Calculated properties

Pb₄Cd₂Se₅Te (#164) by r2SCAN → lattice constant a 4.297 Å, lattice constant c 21.05 Å, density 7.776 g/cm³, mean distance to the nearest neighbour 3.013 Å
Zn₂Sn₂P₃Sb (#5) by r2SCAN0 → calculated smallest direct gap 1.814 eV
La₄O₃ (#139), -1% (001) biaxial strain by HSE06 → density of states within about 0.2 eV of the Fermi level 0.432 states/eV per atom
Cs₂RhF₅ (#123) by WC → calculated band gap 0.00 eV
LuPb (#141), constrained to the UPb lattice by rMS-RPBEl → density of states within about 0.2 eV of the Fermi level 0.376 states/eV per atom, mean Fermi velocity 5.048 10⁵ m/s
Pb₂Pd₃O₅ (#65), at 15 GPa by r2SCAN (remark: doubtful) → density of states within about 0.2 eV of the Fermi level 0.445 states/eV per atom
CrRu₂Ir₆ (#12), +1.6% (001) biaxial strain by LDA → density of states within about 0.2 eV of the Fermi level 0.952 states/eV per atom
FePd₂Se₂ (#72), -0.8% [010] uniaxial strain by PBEsol → lattice constant a 5.874 Å, lattice constant b 10.35 Å, lattice constant c 5.017 Å, density 9.293 g/cm³, mean distance to the nearest neighbour 2.362 Å, shortest distance from Fe to its first shell of neighbours 2.287 Å; vs lab value: FePd2Se2 (Ibam): a = 5.96, b = 10.576, c = 5.078 Å (single crystal, 295 K, single-crystal X-ray diffraction, on the paper's own axes)
Fe₇Ni₂ (#162) by PBEsol+SOC → magnetic moment 2.17 μB per atom
Sr2Rh2Ru (Immm) by LDA → magnetic moment 0.09 μB per atom
Fe₅Si₂Ge (#139) by r2SCAN → density of states within about 0.2 eV of the Fermi level 0.410 states/eV per atom, spin polarisation near the Fermi level 94.28 %, largest spin moment on one atom 2.806 μB
Ga₆N₃P₂As (#25) by r2SCAN → reflectance at 589 nm 26.61 %, refractive index at 589 nm 3.109, extinction coefficient at 589 nm 0.243, refractive index at 193 nm 2.147, extinction coefficient at 193 nm 2.510
MgCd₂ZnTe₄ (#25) by PBEsol → calculated band gap 1.12 eV
RbCuGeF6 (P312) by HSE06 → electron effective mass 0.61 electron masses
MgCo₄Ga₃ (#123) by HSE06 → bulk modulus 178 GPa
Rh₅Ge (#12), at 6 GPa by rSCAN → density of states within about 0.2 eV of the Fermi level 1.088 states/eV per atom
Au₂Ni₂In₂BiSb (#6) by PBEsol → formation energy -0.13 eV per atom
Mg2NF (I41/amd) by PBEsol → formation energy -1.88 eV per atom
CaCo2Si2 (I4/mmm) by PBEsol → formation energy -0.68 eV per atom
BaRhO₃ (#194) by vdW-DF2 → density of states within about 0.2 eV of the Fermi level 0.706 states/eV per atom
TiZnPb₂ (#123) by LDA (VWN) (remark: doubtful) → mean Fermi velocity 4.737 10⁵ m/s
V₂AgO₆ (#2), at 6 GPa by PBEsol → lattice constant a 3.560 Å, lattice constant b 4.919 Å, lattice constant c 6.467 Å, density 5.211 g/cm³, mean distance to the nearest neighbour 1.762 Å, shortest distance from O to its first shell of neighbours 1.671 Å
Mn₂SnPb₃ (#42), +2.4% (001) biaxial strain by v2-sregTM → density of states within about 0.2 eV of the Fermi level 0.813 states/eV per atom, spin polarisation near the Fermi level -31.28 %, largest spin moment on one atom 3.306 μB
Ge₂ZrSnO₆ (#123) by evGW0@r2SCAN → calculated smallest direct gap 2.156 eV, median energy of the optical transitions 5.076 eV
Na₂LiFeH₆ (#225) by r2SCAN+SOC → density of states within about 0.2 eV of the Fermi level 0.460 states/eV per atom, largest spin moment on one atom 1.130 μB, largest orbital moment on one atom, in size 0.178 μB
TaW₇ (#71) by rev-vdW-DF2 → volume 16.1 Å³ per atom
Sc₂InAgSe₄ (#10) by PET-MAD-S 1.6 (machine-learned potential) (remark: without LO-TO splitting) → highest zone-center phonon 275 cm⁻¹
CoCu₂Al₄ (#12), +2% (001) biaxial strain by MACE-MPA-0 (machine-learned potential) → energy relative to the unstrained cell 4.403 meV/atom, mean in-plane stress, positive in tension 2.470 GPa
Zn₂Cd₂S₂SeTe (#38) by Stillinger-Weber (force field) → lowest optical phonon at the zone centre (negative if imaginary) 75.13 cm⁻¹
Lu₃O₄Br (#123) by HSE06 → calculated smallest direct gap 3.095 eV
MnCu₃Te₄ (#111), constrained to the MnFe₃Te₄ lattice by HSE06 → magnetic moment 0.34 μB per atom
MgV2O5 (Cmcm) by PET-OMat-S (machine-learned potential) → volume 13.3 Å³ per atom